Calculated properties

MnPd2 in Pnma, no. 62, (001) in-plane biaxial strain of +2%
functional: MACE-MPA-0 (machine-learned potential)
volume: 16 Å³/atom

MgAgZnGe in F-43m, no. 216
functional: PBEsol
volume: 17 Å³/atom

ZrSiS (zirconium silicon sulfide) in P4/nmm, no. 129
functional: MACE-MPA-0 (machine-learned potential)
volume: 17 Å³/atom
experimental value: volume 16.86 Å³/atom (diffraction)

SnSi2Ge3 in I-4m2, no. 119, (001) in-plane biaxial strain of -1.5%
functional: PBE
volume: 24 Å³/atom

TaZn2 in Fd-3m, no. 227
functional: WC
volume: 14 Å³/atom

SnZrS2Se2 in P2/m
functional: PBE+D3(BJ)
volume: 24 Å³/atom

Eu2In2O5 in Pbam
functional: PBE+U
volume: 16 Å³/atom

Sr2ZnTeO6 in C2/m, no. 12, (001) in-plane biaxial strain of +1.5%
functional: PET-MAD-S 1.6+D3(BJ) (machine-learned potential)
volume: 13 Å³/atom

epsilon-FeSi in P213, -0.8% uniaxial strain along [111]
functional: r²SCAN
volume: 11 Å³/atom

BaPbZr2O6 in Amm2, at 12 GPa
functional: PBEsol
volume: 14 Å³/atom

ScInAlN3 in Cc
functional: LDA
volume: 13 Å³/atom

Ru5Cu3 in Im-3m, at 4 GPa
functional: PBEsol
volume: 13 Å³/atom